Task: estimate the PET-OMat-S+D3(BJ) (machine-learned potential) result for hexagonal NaNbS2 (space group P6_3/mmc) (-0.5% uniaxial strain along [0001]).
Answer: volume 17.4 Å³/atom
In the lab, unstrained NaNbS2 (P63/mmc) shows a volume of 17.81 Å³/atom (diffraction).

Q: What does DFT-PBEsol give for B3 AlAs (+1.6% uniaxial strain along [001], other dimensions held)?
A: The mean distance to the nearest neighbour is 2.473 Å, the shortest distance from As to its first shell of neighbours is 2.473 Å and the longest distance from As to its first shell of neighbours is 2.473 Å.

Task: estimate the PW91 result for cubic Laves phase HfZn2.
Answer: energy of formation -0.20 eV/atom

Task: estimate the DFT-PBE result for trigonal C2K2Pd (space group P-3m1) (+1.5% uniaxial strain along [0001]).
Answer: mean electron mass 0.39 m_e